Simulation summary

| Crystal | Space group | Functional | Remark | Result | measured |
|---|---|---|---|---|---|
| CrMgN2 | R-3m | DFT-r2SCAN | - | site magnetic moment (max.) 1.89 μB; saturation magnetic polarisation Js 0.63 T; FM stabilisation energy against the most favourable competing order 10 meV per magnetic atom | - |
| O5Ti2Y | Cc | r2SCAN+U | - | site magnetic moment (max.) 0.64 μB; saturation magnetic polarisation Js 0.00 T; FM stabilisation energy against the most favourable competing order -1 meV per magnetic atom | - |
| Heusler Co2MnGa | Fm-3m | DFT-r2SCAN | - | site magnetic moment (max.) 2.95 μB; saturation magnetic polarisation Js 1.12 T; unsigned degree of spin polarisation at EF 20 %; FM stabilisation energy against the most favourable competing order 26 meV per magnetic atom | ordered moment = 3 μB (L21, for Mn), saturation moment per atom = 1.01 μB (L21, spontaneous magnetisation at 4.2 or 5 K) |
| AsCrFMn | Pmmn | r2SCAN+rVV10 | the magnetic order is undecided | site magnetic moment (max.) 4.25 μB; saturation magnetic polarisation Js 0.00 T; unsigned degree of spin polarisation at EF 0.00 %; FM stabilisation energy against the most favourable competing order -230 meV per magnetic atom | - |
| Co3Mn | P63/mmc | DFT-r2SCAN | - | site magnetic moment (max.) 3.37 μB; saturation magnetic polarisation Js 2.22 T; unsigned degree of spin polarisation at EF 71 %; FM stabilisation energy against the most favourable competing order 38 meV per magnetic atom | Co0.75Mn0.25 (alloy, Fm-3m): ordered moment = 0.6 μB (for Co, average moment), saturation moment per atom = 0.5 μB (magnetisation) |
| Fe3Mo2W2 | P6/mmm | DFT-r2SCAN | - | site magnetic moment (max.) 2.31 μB; saturation magnetic polarisation Js 0.00 T; unsigned degree of spin polarisation at EF 0.00 %; FM stabilisation energy against the most favourable competing order -66 meV per magnetic atom | - |
| Mo2O7Th2 | Fd-3m | r2SCAN+U | - | site magnetic moment (max.) 1.81 μB; saturation magnetic polarisation Js 0.00 T; FM stabilisation energy against the most favourable competing order -19 meV per magnetic atom | - |
| MoN9 | Pm-3m | DFT-PBEsol | - | site magnetic moment (max.) 0.45 μB; saturation magnetic polarisation Js 0.00 T; unsigned degree of spin polarisation at EF 0.00 %; FM stabilisation energy against the most favourable competing order -30 meV per magnetic atom | - |
| VCo12Ni10B6 | Fm-3m | DFT-r2SCAN | the magnetic order is undecided | site magnetic moment (max.) 1.49 μB; saturation magnetic polarisation Js 0.74 T; unsigned degree of spin polarisation at EF 63 % | - |
| TaFe3 | P4/mmm | DFT-r2SCAN | - | site magnetic moment (max.) 2.79 μB; saturation magnetic polarisation Js 1.18 T; unsigned degree of spin polarisation at EF 12 %; FM stabilisation energy against the most favourable competing order 101 meV per magnetic atom | - |
| Ni3O5V | Cm | r2SCAN+U | - | site magnetic moment (max.) 1.65 μB; saturation magnetic polarisation Js 0.00 T; FM stabilisation energy against the most favourable competing order -39 meV per magnetic atom | - |
| Cs2Cu3F11Sb | Pm | r2SCAN+U | - | site magnetic moment (max.) 0.80 μB; saturation magnetic polarisation Js 0.00 T; FM stabilisation energy against the most favourable competing order -20.9 meV per magnetic atom | - |
| Gd2MnNiO6 | P21/c | r2SCAN+U | the magnetic order is undecided | site magnetic moment (max.) 6.86 μB; saturation magnetic polarisation Js 0.52 T; FM stabilisation energy against the most favourable competing order -1 meV per magnetic atom | saturation moment per atom = 1.89 μB (monoclinic double perovskite P21/n, ceramic, 2 K, SQUID-VSM isothermal magnetisation) |
| NiRhSe4 | P21/c | DFT-r2SCAN | - | site magnetic moment (max.) 0.98 μB; saturation magnetic polarisation Js 0.00 T; unsigned degree of spin polarisation at EF 0.00 %; FM stabilisation energy against the most favourable competing order -45 meV per magnetic atom | - |
| Fe10Ge2Y | I4/mmm | DFT-r2SCAN | - | site magnetic moment (max.) 2.87 μB; saturation magnetic polarisation Js 1.71 T; unsigned degree of spin polarisation at EF 35 %; FM stabilisation energy against the most favourable competing order 40 meV per magnetic atom | - |
| RhSc2 | I4/mcm | DFT-r2SCAN | the magnetic order is undecided | site magnetic moment (max.) 0.07 μB; saturation magnetic polarisation Js 0.05 T; unsigned degree of spin polarisation at EF 11 %; FM stabilisation energy against the most favourable competing order 0.0 meV per magnetic atom | - |
| Co2CuSe3 | C2/m | r2SCAN+rVV10 | the magnetic order is undecided | site magnetic moment (max.) 2.13 μB; saturation magnetic polarisation Js 0.03 T; unsigned degree of spin polarisation at EF 2 % | - |
| Mn2Be | I4/mcm | DFT-r2SCAN | the magnetic order is undecided | site magnetic moment (max.) 3.24 μB; saturation magnetic polarisation Js 0.00 T; unsigned degree of spin polarisation at EF 0.00 %; FM stabilisation energy against the most favourable competing order -201 meV per magnetic atom | - |
| B5Co4MnRu2 | P-3m1 | DFT-r2SCAN | - | site magnetic moment (max.) 3.55 μB; saturation magnetic polarisation Js 0.00 T; unsigned degree of spin polarisation at EF 0.00 %; FM stabilisation energy against the most favourable competing order -77.8 meV per magnetic atom | - |
| MnO4Ti | I41md | SCAN | - | site magnetic moment (max.) 2.34 μB; saturation magnetic polarisation Js 0.00 T; FM stabilisation energy against the most favourable competing order -19 meV per magnetic atom | - |
| Ba3Gd4O9 | R32 | DFT-r2SCAN | the magnetic order is undecided | site magnetic moment (max.) 6.83 μB; saturation magnetic polarisation Js 0.00 T; FM stabilisation energy against the most favourable competing order -2 meV per magnetic atom | - |
| N6Nb2NiTa3 | P-6m2 | DFT-r2SCAN | the magnetic order is undecided | site magnetic moment (max.) 0.54 μB; saturation magnetic polarisation Js 0.00 T; unsigned degree of spin polarisation at EF 0.00 % | - |
| CoFe3Nb4Sb4 | P-43m | DFT-r2SCAN | the magnetic order is undecided | site magnetic moment (max.) 0.14 μB; saturation magnetic polarisation Js 0.02 T; unsigned degree of spin polarisation at EF 30 %; FM stabilisation energy against the most favourable competing order 1 meV per magnetic atom | - |
| LaCmAu2 | Pnma | DFT-r2SCAN | - | site magnetic moment (max.) 6.94 μB; saturation magnetic polarisation Js 0.00 T; unsigned degree of spin polarisation at EF 0.00 %; FM stabilisation energy against the most favourable competing order -34 meV per magnetic atom | - |
| Au2CrO6Pt | Pc | r2SCAN+U | the magnetic order is undecided | site magnetic moment (max.) 2.14 μB; saturation magnetic polarisation Js 0.20 T; unsigned degree of spin polarisation at EF 74 %; FM stabilisation energy against the most favourable competing order 0.0 meV per magnetic atom | - |
| MnRu2Se5 | Cmc21 | DFT-r2SCAN | - | site magnetic moment (max.) 4.18 μB; saturation magnetic polarisation Js 0.00 T; FM stabilisation energy against the most favourable competing order -206 meV per magnetic atom | - |
| B3Y4 | Pmma | DFT-r2SCAN | the magnetic order is undecided | site magnetic moment (max.) 0.45 μB; saturation magnetic polarisation Js 0.14 T; unsigned degree of spin polarisation at EF 2 %; FM stabilisation energy against the most favourable competing order 0.0 meV per magnetic atom | - |
| GeNi7 | Fm-3m | DFT-r2SCAN | - | site magnetic moment (max.) 0.88 μB; saturation magnetic polarisation Js 0.51 T; unsigned degree of spin polarisation at EF 68 %; FM stabilisation energy against the most favourable competing order 33 meV per magnetic atom | - |
| Sc2CrMoN5 | P3m1 | DFT-r2SCAN | - | site magnetic moment (max.) 2.31 μB; saturation magnetic polarisation Js 0.00 T; unsigned degree of spin polarisation at EF 0.00 %; FM stabilisation energy against the most favourable competing order -118 meV per magnetic atom | - |
| FeNaO3 | R-3c | DFT-r2SCAN | - | site magnetic moment (max.) 2.70 μB; saturation magnetic polarisation Js 0.94 T; unsigned degree of spin polarisation at EF 46 %; FM stabilisation energy against the most favourable competing order 26 meV per magnetic atom | - |
| AsMoO4 | P21/c | r2SCAN+U | - | site magnetic moment (max.) 0.43 μB; saturation magnetic polarisation Js 0.00 T; FM stabilisation energy against the most favourable competing order -6 meV per magnetic atom | - |
| AlGeMn4Sn | I4/mmm | DFT-r2SCAN | the magnetic order is undecided | site magnetic moment (max.) 3.93 μB; saturation magnetic polarisation Js 0.00 T; unsigned degree of spin polarisation at EF 0.00 %; FM stabilisation energy against the most favourable competing order -70 meV per magnetic atom | - |